First-principles data

GW (G0W0 from LDA) gives h-boron nitride in No. 194 (external pressure of 2 GPa) a computed minimum direct band gap of 4.720 eV. Experimentally, BN (hexagonal (layered), P63/mmc) has a smallest direct gap of 6.42 eV (film, 300 K, photocurrent excitation spectroscopy). rVV10 predicts that Ge2V2Te5 in No. 164 ((0001) plane strained biaxially by -1%) has a strain perpendicular to the (0001) plane of 0.936 %. EAM (force field) predicts that Co5Pt2Cu in No. 156 has an isotropic shear modulus μ (Hill approximation) of 51.60 GPa, an isotropic Young's modulus in the Voigt–Reuss–Hill (VRH) scheme of 141.8 GPa, an elastic stiffness constant C11 of 255.8 GPa, an elastic stiffness constant C12 of 171.1 GPa, an elastic stiffness constant C13 of 136.7 GPa and an elastic stiffness constant C33 of 286.3 GPa. PET-OMat-S (machine-learned potential) predicts that YSc2InN4 in No. 119 has a formation energy per atom of -1.31 eV per atom. DFT (PBEsol) predicts that ordered Sr0.5Ca0.5O in No. 123 has a mass density of 4.334 g cm⁻³, a nearest-neighbor distance averaged over all atoms of 2.481 Å, a lattice parameter a of 3.512 Å, a lattice parameter c of 4.961 Å and a smallest separation between any calcium atom and another atom of 2.481 Å. HSE06 hybrid DFT predicts that bismuth scandium oxide (BiScO3) in No. 62 has a computed electronic band gap of 3.96 eV. r2SCAN meta-GGA gives LiAc4HgGe2 in No. 166 an atomic volume of 31.0 Å^3/atom. r2SCAN meta-GGA gives In3GaSbAs3 in No. 25 an atomic volume of 28.6 Å^3/atom. SCAN predicts that anti-rutile dititanium nitride ((001) plane strained biaxially by +0.5%) has a computed electronic band gap of 0.00 eV. DFT-LDA gives Nb3ReS8 in No. 160 (remark: without LO-TO splitting) a top zone-centre optical mode of 407 cm-1. DFT (PBE) gives CaFe2Se4 in I41/amd a lattice parameter a of 7.266 Å, a lattice parameter c of 11.69 Å, a mass density of 5.035 g cm⁻³ and a nearest-neighbor distance averaged over all atoms of 2.522 Å. CHGNet 0.3.0 (machine-learned potential) gives ordered AlP0.75Sb0.25 in No. 8 (strained +1.2% in shear between [010] and [001]) an energy relative to the unstrained structure of 0.180 meV per atom and a τ of 0.186 GPa. r²SCAN+rVV10 predicts that HfMoSe2Te2 in No. 156 has a N(E) within ~0.2 eV of EF of 0.300 states/eV per atom. HSE06@PBE predicts that BaLaGaO4 in I4mm has a computed minimum direct band gap of 5.085 eV. HSE06@PBE predicts that a sheet of Zr2S3Se (on the lattice of Sn2S3Se) has a computed electronic band gap of 1.75 eV. SevenNet-l3i5 (machine-learned potential) gives GdInGa2O6 in No. 8 (remark: without LO-TO splitting) a top zone-centre optical mode of 642 cm-1. DFT-LDA predicts that CoAg in P63/mmc has an atomic volume of 13.2 Å^3/atom. DFT (PBEsol) predicts that Cd6Se5Te in No. 8 has a computed electronic band gap of 0.54 eV. DFT-LDA predicts that TaNbTiN3 in No. 190 (remark: doubtful: it includes the strain energy of another functional's geometry) has a relative energy E_rel (reference: P-6 ordering) of -11.35 meV per atom. MACE-MPA-0 (machine-learned potential) predicts that Mg4SiGe3N8 in No. 1 has a bulk modulus B of 133 GPa. PET-OMAD-S (machine-learned potential) gives W2MoS9 in No. 65 an atomic volume of 27.0 Å^3/atom. DFT-LDA gives ordered Hf0.8Zr0.2N in No. 166 (external pressure of 6 GPa) a N(E) within ~0.2 eV of EF of 0.286 states/eV per atom. HSE06@PBE gives Ga3PAs2 in No. 156 (strained +3.38% in shear between [1-100] and [0001]) a computed electronic band gap of 1.52 eV. DFT (PBE) gives Ti4CN3 in No. 12 ((010) plane strained biaxially by -1%) a N(E) within ~0.2 eV of EF of 0.374 states/eV per atom, an energy relative to the unstrained structure of 3.693 meV per atom and an avg. in-plane stress (+ = tension) of -6.074 GPa.